At the r2SCAN+rVV10 level, wurtzite MgTe shows an effective mass of electrons of 0.20 m0.
At the r²SCAN level, tetragonal Cu₄AgAu₃ in I4/mmm shows a formation energy from the elements of -0.02 eV per atom.
According to r²SCAN, the orthorhombic ZrGa₂ (011) surface in Imma has a work function Φ of 4.60 eV.
At the r²SCAN level, the orthorhombic SmScSeS₂ (110) surface in Pna2₁ (remark: 4f levels left out) shows an IP of 5.42 eV.
At the r²SCAN level, tetragonal Ta₃Au₄ in P4/nmm shows a formation energy from the elements of -0.11 eV per atom.
According to HSE, monoclinic Ca₂HfGeO₆ in P2₁/c has an ε_∞ of 3.80, a frequency of the lowest Γ-point optical mode of 104 cm⁻¹ and an ω_max(Γ) with LO–TO splitting of 815 cm⁻¹.
As measured, PbO2 (P42/mnm) has a volume of 13.88 Å³/atom (diffraction). According to r²SCAN, pyrite-type PbO₂ has a mean atomic volume of 12.9 Å³ per atom.
According to r²SCAN, orthorhombic ThMnSi in Pnma has a G of 56 GPa and a Young modulus of 138 GPa.
According to r²SCAN, Ni4In2RhRuO12 in P1 has a net magnetic moment μ of 0.15 Bohr magnetons per atom.
Experiment gives TaSi2 (P6222) a Young's modulus of 337 GPa (293 K). Experiment gives TaSi2 (P6422) a shear modulus of 151 GPa (295 K, resonant ultrasound spectroscopy). According to r²SCAN, tetragonal TaSi₂ in I4/mmm has a G of 154 GPa and a Young modulus of 364 GPa.
At the r2SCAN+rVV10 level, the (21-34) surface of HgCd6Te7 in R3 shows a specific surface energy of 0.36 J/m2.
At the RPBE level, tetragonal Sc₂Ru₂In in P4/mbm (remark: −0.59 eV on another face) shows a RPBE adsorption energy of N of -1.64 eV.
According to r²SCAN, tetragonal Zr₂GaSb₃ in P4̄m2 has a formation energy from the elements of -0.66 eV per atom.
According to HSE06 with spin-orbit coupling where it matters, at 300 K, orthorhombic Cu₂Al₂Te₃Se in P222₁ has a valence-band DOS effective mass m_d* from HSE06 of 0.54 m0.
According to r²SCAN, the (201) surface of Sc3ZrP4 in Cmmm has a work function Φ of 3.93 eV.
At the r2SCAN+rVV10 level, orthorhombic CsAs₂S₃ in Imm2 shows a compression modulus of 8 GPa.
According to GGA-PBEsol, the hexagonal VNi₂Be (112̄3) surface in P6₃/mmc (NM calculation) has a work function Φ of 4.50 eV.
According to r2SCAN+rVV10, CsTbTeCl2 in Pnma has a splitting between the lowest and next conduction bands at the conduction band minimum of 0.08 eV, a minimum splitting between the top two valence bands near the VBM of 0.00 eV, a hole effective mass in the lightest direction of 0.29 m0, an effective hole mass m_h* along the direction of largest mass of 23.27 m0, an energy separation between the VBM and the opposite-spin valence band edge of 0.00 eV and a vertical energy spacing from the valence band edge to the next band below of 0.05 eV.
According to r2SCAN+rVV10, hexagonal B₂O₃ in P6₃/m has a hole self-trapping energy of 0.85 eV and a position of the hole polaron level relative to the valence band edge of 2.27 eV.
At the r²SCAN level, monoclinic ZnGeO₃ in C2/c shows a G of 57 GPa and a Young modulus of 153 GPa.
Measurements on Bi2Se3 (tetradymite, R-3m) find a band gap of 0.27 eV (298 K). At the an optimally tuned hybrid with spin-orbit coupling level, orthorhombic Bi₂Se₃ in Pnma shows a computed bandgap of 0.76 eV.
At the r2SCAN+rVV10 level, tetragonal MgCd₄Se₅ in I4̄ shows a G of 15 GPa and a Young modulus of 41 GPa.
At the HSE level, InAt in Fm-3m shows a computed E_g^dir of 1.31 eV, a computed E_g^SOC of 0.98 eV, a density of 5.96 g cm⁻³ and a decomposition energy ΔE_d (compound minus competing phases) of 8 meV/atom.
At the r2SCAN+rVV10 level, orthorhombic W₁₀Mo₅Tc₃PbSb in Amm2 shows a net magnetic moment μ of 0.00 Bohr magnetons per atom.